orthorhombic CuSiPS in Pca2_1, temperature: 300, bands: hse06, carriers: holes, doping: 19 by derived from HSE06 and from r²SCAN's bands fitted to HSE06's (with spin-orbit coupling) => computed fundamental gap including spin–orbit effects 1.86 eV
Li4CaSeS2 in R-3m, temperature: 300, bands: hse06, carriers: holes, doping: 19 by derived from HSE06 and from r²SCAN's bands fitted to HSE06's (with spin-orbit coupling) => computed fundamental gap including spin–orbit effects 3.80 eV
monoclinic RbH2IBr2 in Cm, gap: HSE06, wavelength: 589, thickness: 500 by HSE06, changed by as much as spin-orbit coupling changes PBE's => computed fundamental gap including spin–orbit effects 5.27 eV
orthorhombic AuAlTe2 in Ibam, temperature: 300, carriers: electrons, doping: 19 by r²SCAN's bands with HSE06's correction to the gap (with spin-orbit coupling) => computed fundamental gap including spin–orbit effects 1.45 eV
orthorhombic Sr8TiSn3O16 in Immm by HSE06 => computed fundamental gap including spin–orbit effects 4.96 eV
Bi2S3 in P-3m1, temperature: 300, bands: hse06, carriers: electrons, doping: 19 by derived from HSE06 and from r²SCAN's bands fitted to HSE06's (with spin-orbit coupling) => computed fundamental gap including spin–orbit effects 0.76 eV; vs expt.: Bi2S3 (Pnma): band gap = 1.3 eV (298 K)
orthorhombic Na2ZnS2 in Ibam, temperature: 300, bands: hse06, carriers: holes, doping: 19 by derived from HSE06 and from r²SCAN's bands fitted to HSE06's (with spin-orbit coupling) => computed fundamental gap including spin–orbit effects 3.47 eV
tetragonal Ac2O2Te in I4/mmm, temperature: 300, bands: hse06, carriers: holes, doping: 19 by derived from HSE06 and from r²SCAN's bands fitted to HSE06's (with spin-orbit coupling) => computed fundamental gap including spin–orbit effects 2.63 eV
monoclinic GaPN2 in Cc by derived from HSE06 and from r²SCAN's bands fitted to HSE06's (with spin-orbit coupling) => computed fundamental gap including spin–orbit effects 2.97 eV
Cu2PdWSe4 in P-42m, temperature: 300, bands: hse06, carriers: electrons, doping: 19 by derived from HSE06 and from r²SCAN's bands fitted to HSE06's (with spin-orbit coupling) => computed fundamental gap including spin–orbit effects 1.36 eV
trigonal CaMg2N2 in P-3m1, temperature: 300, carriers: holes, doping: 19 by derived from HSE06 and from r²SCAN's bands with HSE06's correction to the gap (with spin-orbit coupling) => computed fundamental gap including spin–orbit effects 3.28 eV; vs expt.: band gap = 3.2 eV (trigonal P-3m1, powder, 300 K, diffuse reflectance)
RaTeI in P4bm, gap: HSE06, wavelength: 589, thickness: 500 by HSE06 (with r²SCAN's spin-orbit coupling added) => computed fundamental gap including spin–orbit effects 1.38 eV, computed difference between the minimum direct and fundamental band gaps including spin–orbit coupling 0.06 eV
rhombohedral Li2Mg2Se3 in R-3m, temperature: 300, bands: hse06, carriers: holes, doping: 19 by derived from HSE06+D3 and from r²SCAN's bands fitted to HSE06's (with spin-orbit coupling) => computed fundamental gap including spin–orbit effects 3.55 eV
MgZnTe2 in I-42d, temperature: 300, carriers: electrons, doping: 19 by r²SCAN's bands with HSE06's correction to the gap (with spin-orbit coupling) => computed fundamental gap including spin–orbit effects 2.54 eV
rhombohedral CaHgO2 in R-3m, temperature: 300, bands: hse06, carriers: holes, doping: 19 by derived from HSE06 and from r²SCAN's bands fitted to HSE06's (with spin-orbit coupling) => computed fundamental gap including spin–orbit effects 3.79 eV
Na2TiWO6 in R3 by HSE06 => computed fundamental gap including spin–orbit effects 5.29 eV, ΔE vs. competing phases 10 meV atom⁻¹
tetragonal CdZnTe2 in I-42d by derived from HSE06 and from r²SCAN's bands with HSE06's correction to the gap (with spin-orbit coupling) => computed fundamental gap including spin–orbit effects 1.63 eV
tetragonal CsRbBr6 in I422, gap: HSE06, wavelength: 589, thickness: 500 by HSE06 (with r²SCAN's spin-orbit coupling added) => computed fundamental gap including spin–orbit effects 3.06 eV, computed difference between the minimum direct and fundamental band gaps including spin–orbit coupling 0.00 eV
rhombohedral PbTeI6 in R3, gap: HSE06, wavelength: 589, thickness: 500 by HSE06, changed by as much as spin-orbit coupling changes PBE's => computed fundamental gap including spin–orbit effects 1.73 eV
orthorhombic Li2Hg2Te3 in Imm2, temperature: 300, carriers: electrons, doping: 19 by r²SCAN's bands with HSE06's correction to the gap (with spin-orbit coupling) => computed fundamental gap including spin–orbit effects 0.99 eV
tetragonal PbSn11N16 in P-4m2, temperature: 300, bands: hse06, carriers: electrons, doping: 19 by derived from HSE06 and from r²SCAN's bands fitted to HSE06's (with spin-orbit coupling) => computed fundamental gap including spin–orbit effects 1.39 eV
tetragonal LiCu2VO4 in I-42m, temperature: 900, carriers: electrons, doping: 19 by r²SCAN's bands with HSE06's correction to the gap (with spin-orbit coupling) => computed fundamental gap including spin–orbit effects 2.14 eV
orthorhombic ZnBe4S5 in Imm2, temperature: 300, bands: hse06, carriers: holes, doping: 19 by derived from HSE06 and from r²SCAN's bands fitted to HSE06's (with spin-orbit coupling) => computed fundamental gap including spin–orbit effects 3.83 eV
PbSb2O6-type CaSb2O6 in P-31m, temperature: 300, carriers: electrons, doping: 19 by r²SCAN's bands with HSE06's correction to the gap (with spin-orbit coupling) => computed fundamental gap including spin–orbit effects 4.75 eV; vs expt.: band gap = 3.6 eV (layered structure)
PtI2 in C2/m, temperature: 300, carriers: electrons, doping: 19 by derived from HSE06 and from r²SCAN's bands with HSE06's correction to the gap (with spin-orbit coupling) => computed fundamental gap including spin–orbit effects 1.44 eV
rhombohedral RbKSn2O3 in R-3m, temperature: 300, carriers: holes, doping: 19 by r²SCAN's bands with HSE06's correction to the gap (with spin-orbit coupling) => computed fundamental gap including spin–orbit effects 1.63 eV
trigonal LuAgCd2Se4 in P3m1, temperature: 300, bands: hse06, carriers: electrons, doping: 19 by derived from HSE06 and from r²SCAN's bands fitted to HSE06's (with spin-orbit coupling) => computed fundamental gap including spin–orbit effects 1.62 eV
InTiTaO6 in P21/c by derived from HSE06 and from r²SCAN's bands fitted to HSE06's (with spin-orbit coupling) => computed fundamental gap including spin–orbit effects 5.03 eV
SrH2 in P63/mmc by derived from HSE06 and from r²SCAN's bands with HSE06's correction to the gap (with spin-orbit coupling) => computed fundamental gap including spin–orbit effects 2.17 eV
rhombohedral Li4MgSeS2 in R-3m, temperature: 300, bands: hse06, carriers: holes, doping: 19 by derived from HSE06 and from r²SCAN's bands fitted to HSE06's (with spin-orbit coupling) => computed fundamental gap including spin–orbit effects 4.06 eV
Ba4Ti3SnO12 in Cm by HSE06 => computed fundamental gap including spin–orbit effects 3.87 eV
monoclinic Ca13Mg8Te7O42 in Cm by HSE06 => computed fundamental gap including spin–orbit effects 4.89 eV